First-principles data

trigonal LiSTeY in #156 / mBEEF / volume per atom: 27 Å³ per atom
D022 VPd3 in I4/mmm / SevenNet-l3i5 (machine-learned potential) / volume per atom: 15 Å³ per atom [lab value: volume = 14.34 Å³/atom (diffraction)]
Mo3Co in Pm-3n / DFT-PBEsol / volume per atom: 14 Å³ per atom
monoclinic Ga2Li2Se3Te in #5 / DFT-PBEsol / volume per atom: 24 Å³ per atom
tetragonal Ga4GeSiTe2 in #82 / DFT-r2SCAN / volume per atom: 26 Å³ per atom
Zn2SiTe4 in I-42m / DFT-PBEsol / volume per atom: 29 Å³ per atom
tetragonal Cs2F5MoO in #107, (001)-plane biaxial strain: -1.2% / DFT-PBEsol / volume per atom: 21 Å³ per atom
monoclinic CdCl4Nb in #12 / vdW-DF3-opt1 / volume per atom: 25 Å³ per atom
cubic C3GeSi4 in #215 / DFT-r2SCAN / volume per atom: 13 Å³ per atom
cubic Co4GdMn in #216 / OFR2 (remark: not the ground state) / volume per atom: 13 Å³ per atom
tetragonal Rb4SSe in #123, (001)-plane biaxial strain: +1% / PET-MAD-S 1.6+D3(BJ) (machine-learned potential) / volume per atom: 41 Å³ per atom
La2GaAl2Ge in P-6m2, +1% biaxial strain in the (0001) plane / SevenNet-0 (machine-learned potential) / volume per atom: 24 Å³ per atom
rhombohedral Co2PdSn4 in #166, (0001)-plane biaxial strain: +0.75% / r2SCAN+SOC / volume per atom: 19 Å³ per atom
Sr2ZnGa3Al4 in P-4m2 / AM05 / volume per atom: 21 Å³ per atom
orthorhombic Al2AsIn2N3 in #35 / DFT-PBEsol / volume per atom: 15 Å³ per atom
rhombohedral Cd3Hg2S5 in #160, uniaxially strained by -1% along [0001] / DFT-PBEsol / volume per atom: 25 Å³ per atom
NiYSe in Amm2 / DFT-PBEsol / volume per atom: 18 Å³ per atom
orthorhombic Ge4SiSn3 in #38 / DFT-PBEsol / volume per atom: 27 Å³ per atom
AlCoIrNi in Pmmm / DFT-r2SCAN (remark: doubtful) / volume per atom: 12 Å³ per atom
rhombohedral BaGaPdSr in #160 / vdW-DF3-opt1 / volume per atom: 34 Å³ per atom
rhombohedral BIn4N2Sb3 in #160 / DFT-PBEsol / volume per atom: 22 Å³ per atom
monoclinic Al2As4Sr3 in #15, at a pressure of 0.5 GPa / DFT-r2SCAN / volume per atom: 27 Å³ per atom
TaTiMo10 in P-1 / PET-MAD-S 1.6 (machine-learned potential) / volume per atom: 16 Å³ per atom
KCdP in P4/nmm / PET-OMat-S+D3(BJ) (machine-learned potential) / volume per atom: 25 Å³ per atom